rutile MgF2, -3.6% equibiaxial strain in (001) by PBEsol → volume per atom 10.4 Å³/atom; vs experiment: unstrained MgF2 (P42/mnm): volume = 10.73 Å³/atom (diffraction)